First-principles data

formula  symmetry  system  theory  remark  cell volume per atom [A^3/atom]  experiment
Pb6SnO8  Fm-3m  -  HSE06  -  18.0  -
alpha-MnMoO4-type chromium orthovanadate  -  at 4.5 GPa  r²SCAN  -  11.5  CrVO4 (C2/m) at ambient pressure: volume = 11.66 Å³/atom (293 K, diffraction)
V5Ru4Ni  P4/mmm  -  r²SCAN  -  13.1  -
TiMoGe  Pnma  -  PET-OMat-S (machine-learned potential)  -  16.0  -
Zr5Zn  P4/mmm  -  r²SCAN  -  21.8  -
ZrNi4In  F-43m  -  PET-OMat-S (machine-learned potential)  -  13.8  -
Cs2PbZn2S4  C2/m  under biaxial strain of +1.6% in the (001) plane  PBEsol  -  27.3  -
Hf2TiIrO8  C2/m  under biaxial strain of -1.5% in the (001) plane  PBEsol  -  11.4  -
Au2CuIn  I-4m2  -  PET-OMAD-S (machine-learned potential)  -  16.5  -
TiReFe4  F-43m  -  PET-OMat-S (machine-learned potential)  -  12.2  -
SrPbH2O2ClBr  P3m1  -0.8% [11-20] uniaxial strain  PBEsol  -  18.9  -
Fe6BSi2  P-62m  -  PET-OMat-S (machine-learned potential)  -  10.7  -
Al2Si4Se11  P-1  -  rev-vdW-DF2  -  27.7  -
PdF3 (palladium(II,IV) fluoride)  R-3c  -  PET-OMat-S (machine-learned potential)  -  13.8  volume = 12.78 Å³/atom (diffraction)
Y3RuTl3Ge2  P-62m  -  PBEsol  -  22.1  -
LaYO2Te  I4mm  -0.8% biaxial strain in the (001) plane  SevenNet-0 (machine-learned potential)  -  20.9  -
MnFe8Ni3  Pmmm  at 5 GPa  SevenNet-l3i5 (machine-learned potential)  -  11.2  -
K2NiF4-type Ca2SiO4  I4/mmm  at 16 GPa  LDA  -  9.5  Ca2SiO4 (P21/c) at ambient pressure: volume = 12.32 Å³/atom (diffraction)
NbPt3  Pm-3m  +0.75% uniaxial strain along [001]  r2SCAN+SOC  -  15.7  unstrained NbPt3 (P21/m): volume = 15.35 Å³/atom (diffraction)
TiVGe4  F222  under biaxial strain of +1.6% in the (001) plane  PBEsol  -  15.2  -
YAgSn2S4  P2/m  -  r²SCAN  -  23.1  -
UNiSb2  P4/nmm  -  LDA  not the ground state  20.1  -
Mn4FeNi3  Pmmm  +1% [010] uniaxial strain  PBEsol  -  11.6  -
Nb4InSnC2  P-6m2  -  GAM  -  15.6  -